First-principles data

Formula; Symmetry; observed; Functional; Mean atomic volume [Å³/atom]
Sb2Te3; R-3m; volume = 31.97 Å³/atom (302 K, diffraction); revPBE+D3; 33.3
potassium yttrium tetrafluoride; R-3m; KYF4 (P32): volume = 15.83 Å³/atom (293 K, diffraction); PBEsol; 15.6
ordered In0.5Ga0.5As0.5P0.5; Pmn21; -; optB88-vdW; 25.5
ordered AlAs0.5P0.25Sb0.25; Cm; -; GFN1-xTB (tight binding); 22.3